First-principles data

When 2H-WSe2 (P63/mmc) (+2% uniaxial strain along [11-20]) is calculated with LAK, the calculated smallest direct gap is 1.653 eV. When unstrained WSe2 (P63/mmc) is measured, the smallest direct gap is 1.62 eV (spectroscopic ellipsometry).
When NiWO4 (P2/c) (ferromagnetically ordered) is calculated with GGA-PBEsol, the mean atomic volume is 10.4 Å^3/atom. As measured, NiWO4 (P2/c) has a volume of 10.65 Å³/atom (diffraction).
When Li5Cl4Br (Immm) (under an applied pressure of 7.5 GPa) is calculated with GGA-PBEsol, the largest Br–ligand distance in the first coordination shell is 2.524 Å and the volumetric change is -14.59 %.
We ran DFT-LDA on Ge3C (P-6m2) and found that its incompressibility is 98 GPa.
When Ir2AgCuAl12 (P3m1) is calculated with PET-MAD-S 1.6 (machine-learned potential), the frequency of the lowest Γ-point optical mode (negative values denote imaginary frequencies) is 43.25 cm^-1.
We ran DFT-LDA on YSc2InN4 (I-4m2) (+0.8% uniaxial strain along [110]) and found that its calculated smallest direct gap is 0.612 eV.
We ran r2SCAN+D3(BJ) on SnSSe (P3m1) (P3m1 ordered phase, 20% dissimilar pairs) and found that its lattice parameter a is 3.743 Å, its lattice constant c is 30.42 Å, its density is 5.168 g/cm³ and its average nearest-neighbor distance is 2.638 Å.
When a nanosheet of TaS2 (biaxially strained in plane by +1%) is calculated with GGA-PBEsol, the near-Fermi-level density of states (DOS, window half-width ≈ 0.2 eV) is 0.541 states/eV per atom.